F6NaRh (R-3, rhombohedral) | r²SCAN | length of lattice vector c: 14.66 Å | mean nearest-neighbour distance: 1.921 Å | minimum distance from Na to its nearest neighbors: 2.266 Å | maximum first-shell bond length around sodium: 2.266 Å [experiment: a = 5.24, c = 14.62 Å (powder XRD)]
AuC2GeMo4 (P-6m2, hexagonal), uniaxial strain ε = -0.8% along [11-20] | r²SCAN | length of lattice vector c: 12.91 Å | mass density: 10.35 g cm⁻³ | mean nearest-neighbour distance: 2.271 Å | minimum distance from Au to its nearest neighbors: 2.905 Å | maximum first-shell bond length around gold: 3.126 Å | average strain perpendicular to the loading direction: 0.260 %
kesterite Cu2ZnGeS4 (I-4), -2% uniaxial strain along [110] | r²SCAN | length of lattice vector c: 10.65 Å | mass density: 4.446 g cm⁻³ | mean nearest-neighbour distance: 2.266 Å | minimum distance from Cu to its nearest neighbors: 2.276 Å | maximum first-shell bond length around copper: 2.298 Å | average strain perpendicular to the loading direction: 0.592 % [experiment: unstrained Cu2ZnGeS4 (I-4): a = 5.342, c = 10.51 Å (X-ray diffraction); unstrained Cu2ZnGeS4 (orthorhombic, Pmn21): density 4.37 g/cm³]
SrTa2O6 (strontium metatantalate) (P-31m, trigonal), +2.4% isotropic strain within the (10-10) plane | HSE | length of lattice vector c: 5.472 Å | mass density: 6.728 g cm⁻³ | mean nearest-neighbour distance: 2.053 Å | minimum distance from O to its nearest neighbors: 1.984 Å | maximum first-shell bond length around oxygen: 2.002 Å | ε⊥ (normal to the (10-10) plane): -1.673 %
Nb2Sn3Te10 (P-3m1, trigonal) | r²SCAN+rVV10 (remark: doubtful: two programs disagree under rev-vdW-DF2) | length of lattice vector c: 33.69 Å
IrLiO6Sn2 (R3, rhombohedral) | r²SCAN (remark: doubtful: two programs disagree under PBEsol) | length of lattice vector c: 14.08 Å
Co4Rh5Zn (P4/mmm, tetragonal), uniaxial strain ε = +1% along [100] | GGA-PBEsol | length of lattice vector c: 17.62 Å | mass density: 10.97 g cm⁻³ | mean nearest-neighbour distance: 2.545 Å | minimum distance from Co to its nearest neighbors: 2.519 Å | maximum first-shell bond length around cobalt: 2.660 Å | average strain perpendicular to the loading direction: -0.252 %
In2SSiTe2 (P3m1, trigonal) | r²SCAN (remark: doubtful) | length of lattice vector c: 11.16 Å
AgIn3Ni8 (R3m, rhombohedral), +0.5% isotropic strain within the (10-10) plane | r²SCAN | length of lattice vector c: 23.81 Å | mass density: 9.532 g cm⁻³ | mean nearest-neighbour distance: 2.531 Å | minimum distance from Ni to its nearest neighbors: 2.396 Å | maximum first-shell bond length around nickel: 2.446 Å | ε⊥ (normal to the (10-10) plane): -0.590 %
AlInS3 (P6_3/mmc, hexagonal), -1% isotropic strain within the (10-10) plane | GGA-PBEsol | length of lattice vector c: 15.06 Å | mass density: 3.907 g cm⁻³ | mean nearest-neighbour distance: 2.403 Å | minimum distance from S to its nearest neighbors: 2.271 Å | maximum first-shell bond length around sulfur: 2.656 Å | ε⊥ (normal to the (10-10) plane): 1.099 %
Cu2Ir4TiZr (P4/mmm, tetragonal), -2% isotropic strain within the (100) plane | r²SCAN | length of lattice vector c: 14.36 Å | mass density: 15.18 g cm⁻³ | mean nearest-neighbour distance: 2.628 Å | minimum distance from Zr to its nearest neighbors: 2.691 Å | maximum first-shell bond length around zirconium: 2.810 Å | ε⊥ (normal to the (100) plane): 2.204 %
AlGa (R-3m, rhombohedral), -1% isotropic strain within the (0001) plane | r²SCAN (remark: doubtful: the k-mesh, or the interpolation on it, may be too coarse) | length of lattice vector c: 13.44 Å | mass density: 4.918 g cm⁻³ | mean nearest-neighbour distance: 2.797 Å | minimum distance from Ga to its nearest neighbors: 2.797 Å | ε⊥ (normal to the (0001) plane): 0.590 %
Ca2HfO6Ti (I4/m, tetragonal), uniaxial strain ε = +1.6% along [100] | HSE | length of lattice vector c: 7.930 Å | mass density: 5.536 g cm⁻³ | mean nearest-neighbour distance: 2.058 Å | minimum distance from Ti to its nearest neighbors: 1.931 Å | maximum first-shell bond length around titanium: 1.968 Å | average strain perpendicular to the loading direction: -0.390 %
AlAs2In3Sb2 (P-4m2, tetragonal), uniaxial strain ε = +3.6% along [100] | r²SCAN | length of lattice vector c: 12.15 Å | mass density: 5.208 g cm⁻³ | mean nearest-neighbour distance: 2.673 Å | minimum distance from In to its nearest neighbors: 2.675 Å | maximum first-shell bond length around indium: 2.817 Å | average strain perpendicular to the loading direction: -1.019 %
Al5As3Ga2P4 (R3m, rhombohedral), +1.5% isotropic strain within the (10-10) plane | HSE | length of lattice vector c: 68.38 Å | mass density: 3.375 g cm⁻³ | mean nearest-neighbour distance: 2.405 Å | minimum distance from As to its nearest neighbors: 2.432 Å | maximum first-shell bond length around arsenic: 2.483 Å | ε⊥ (normal to the (10-10) plane): -0.881 %
C14H8Se2 (P21/c) | r²SCAN+D3(BJ) (remark: doubtful: two programs disagree under rVV10) | length of lattice vector c: 8.152 Å [experiment: a = 12.037, b = 6.025, c = 8.42 Å (on the paper's own axes)]